Simulation summary

monoclinic Ga2O3 (structure from r2SCAN relaxation) was studied in G0W0 from r2SCAN, plus r2SCAN's shift by spin-orbit coupling, where its calculated least direct gap equals 4.94 eV. In experiments on it, the smallest direct gap is 4.76 eV (β, monoclinic).
KYTe2O6 (Pnma, no. 62) (structure from r2SCAN relaxation) was studied in G0W0 from r2SCAN, where its calculated least direct gap equals 5.30 eV.
Cu3SbSe4 (I-42m) was studied in B3LYP, where its calculated least direct gap equals 0.43 eV. Experiment gives it a band gap of 0.31 eV.
AuSe (C2/m, no. 12) was studied in r2SCAN0, where its calculated least direct gap equals 2.59 eV.
Within PBEsol, type-a CuKF3 is found to have a calculated least direct gap of 0.13 eV.
Within HSE06, defect chalcopyrite In2ZnTe4 (using the r2SCAN-rVV10 relaxed structure) is found to have a calculated least direct gap of 1.73 eV. Experimentally, In2ZnTe4 (I-4) has a smallest direct gap of 1.87 eV (reflectivity).
HgTlCl3 (Pnma, no. 62) was studied in HSE06, where its calculated least direct gap equals 4.10 eV. In experiments on HgTlCl3 (Pnma), the band gap is 2.74 eV (single crystal, 292 K, optical absorption edge).
2H-SnS2 (P-3m1, no. 164) (using the r2SCAN-rVV10 relaxed structure) was studied in QSGW, where its calculated least direct gap equals 3.36 eV. Experiment gives SnS2 (P-3m1) a smallest direct gap of 2.88 eV (optical measurement).